Calculated properties

ordered HgS₀.₂₅Se₀.₇₅ (Cm) by DFT-PBEsol -> K0 53 GPa
CaLiPb (I4/mmm) by DFT-PBEsol -> K0 30 GPa
V₃C₂ (R-3c) by hybrid DFT (HSE06) -> K0 294 GPa
ScBi₂AsSe₄Te₂ (Cm) by PET-OMAD-S+D3(BJ) (machine-learned potential) -> K0 50 GPa
TiW₃ (Fm-3m) by PET-OMAD-S (machine-learned potential) -> K0 241 GPa
ScIn₄GaN₆ (C2/m) by PET-OMAD-S (machine-learned potential) -> K0 175 GPa
Y₂Sc₂InN₅ (R3m) by DFT-PBEsol -> K0 186 GPa
Sc₂TaRu₃Si₃ (Amm2) by DFT-PBEsol -> K0 199 GPa
ordered Ga₀.₂Al₀.₈As (I-4m2) by PET-OMAD-S+D3(BJ) (machine-learned potential) -> K0 72 GPa
CaGa₂S₂Se₂ (Cccm) by DFT-PBEsol -> K0 41 GPa
Mg₆SnS₈ (Fm-3m) by PET-MAD-S 1.6 (machine-learned potential) -> K0 67 GPa
ordered Ga₀.₂Al₀.₈N (Imm2) by DFT-PBEsol -> K0 199 GPa
ordered Si₀.₅Ge₀.₅ (I2₁2₁2₁) by PET-OMAD-S (machine-learned potential) -> K0 76 GPa
La₂Zn₂AlGa (Cm) by hybrid DFT (HSE06) -> K0 57 GPa
Ni₇PdSi₄ (I-42m) by PET-OMat-S (machine-learned potential) -> K0 160 GPa
Ti₃Zn₂Ge (P4/mmm) by PET-OMat-S (machine-learned potential) -> K0 107 GPa
Sc₃TiSn₂N₂ (P3m1) by MACE-MPA-0 (machine-learned potential) -> K0 108 GPa
LaAl2SiSn (P3m1) by hybrid DFT (HSE06) -> K0 67 GPa
CdZn₂SeTe₂ (P3m1) by DFT-PBEsol -> K0 50 GPa
Hg₂ZnSeTe₂ (I-4m2) by DFT (LDA) -> K0 52 GPa
Al4PAs3 (Pmm2) by DFT-PBEsol -> K0 76 GPa
MnSc₂S₂Se₂ (P1) by DFT-PBEsol -> K0 25 GPa
tungsten diboride (WB₂) (Pmmn) by DFT-PBEsol -> K0 324 GPa; vs observed: WB2 (P63/mmc): bulk modulus 349 GPa (powder, ultrasonic)
LaHfSbO₆ (P312) by SevenNet-0+D3(BJ) (machine-learned potential) -> K0 131 GPa